Simulation summary

When Mn4SiSe8 [F-43m, cubic] is calculated with r2SCAN, the formation energy is -0.64 eV/atom.

When Bi8Se9 [R-3m, rhombohedral] is calculated with r2SCAN+rVV10, the formation energy is -0.38 eV/atom. When Bi8Se9 (R-3m) is measured, the formation enthalpy is -500 kJ/mol (powder, 298 K, EMF of concentration cells).

When La4Ir9B2 [P-3m1, trigonal] is calculated with r2SCAN+rVV10, the formation energy is -0.74 eV/atom.

We ran r2SCAN on Mn2Cu2Sn3 [Pnma] and found that its formation energy is 0.01 eV/atom.